DFT results

Cu4TiS4 (R3m, rhombohedral)
functional: DFT (PBE)
magnetic moment: 0.00 μB/atom

Na2Fe3As4 (Ibam)
functional: DFT (r2SCAN)
remark: the magnetic order is undecided
magnetic moment: 0.38 μB/atom

LiNiMn2F7 (Imma, orthorhombic)
functional: r2SCAN+U
volume: 11.3 Å³/atom

NaAgZr2F11 (P-1)
functional: DFT (r2SCAN)
volume: 15.3 Å³/atom
experimental value: volume = 14.99 Å³/atom (diffraction)

Ba3InS4Cl (I4/mcm, tetragonal)
functional: r2SCAN+rVV10
volume: 27.9 Å³/atom
experimental value: volume = 27.93 Å³/atom (296 K, diffraction)

Si2NCl7 (P1, triclinic)
functional: r2SCAN+D4
theoretical least direct gap: 4.01 eV

GeC4F2 (P21, monoclinic)
functional: r2SCAN+rVV10
density: 2.74 g/cm³
energy above competing phases: 50 meV/atom
cohesive energy: 6.14 eV/atom
states at Fermi level: 0.00 per eV per atom

Ca2FeN2 (Ibam)
functional: DFT (r2SCAN)
magnetic moment: 0.00 μB/atom